Calculated properties

PtCo5Fe4 (No. 65) | PBEsol | near-Fermi-level density of states (DOS, window half-width ≈ 0.2 eV): 0.963 states/eV per atom | electron spin polarization in an energy window around EF: -64.10 % | largest single-site spin moment (m_max): 2.580 μ_B
Ga2SbCl (No. 187), external pressure of 2 GPa | rev-vdW-DF2 | calculated E_gap: 0.00 eV
zinc-blende GaN (F-43m), -2.4% biaxial strain in the (001) plane | r²SCAN | orientationally averaged electronic relative permittivity εr,∞: 5.411; vs measured: unstrained GaN (zinc blende, F-43m): electronic permittivity 5.35 (single crystal, 300 K)
cubic LAO, uniaxial strain ∥ [111]: -4.5% | GW (G₀W₀@PBE) | calculated E_gap: 4.46 eV; vs measured: unstrained LaAlO3 (R-3c): band gap 5.6 eV (single crystal, optical measurement)
MnCuSb (No. 119), +1.5% (110) biaxial strain | PBEsol | a-axis length: 4.234 Å | c-axis lattice parameter: 6.027 Å | D_calc: 7.387 g cm⁻³ | average nearest-neighbor distance ⟨dNN⟩: 2.599 Å | shortest center-to-vertex distance in the Cu coordination polyhedron: 2.599 Å | longest Cu–neighbour distance in the first coordination sphere: 2.599 Å
ZnNb (No. 123) | PBEsol | lowest q = 0 optical phonon frequency ν_opt (minus sign if imaginary): 180.7 cm^-1
hexagonal Li3Sb (P63/mmc) | r²SCAN | D_calc: 3.003 g cm⁻³ | average nearest-neighbor distance ⟨dNN⟩: 2.703 Å | a-axis length: 4.678 Å | c-axis lattice parameter: 8.320 Å | d_avg (Li site to first-shell neighbours): 2.965 Å; vs measured: density 2.98 g/cm³ (α, Na3As type, X-ray density), a = 4.689, c = 8.328 Å
KScHf2O6 (Amm2) | PBE+U | calculated E_gap: 3.38 eV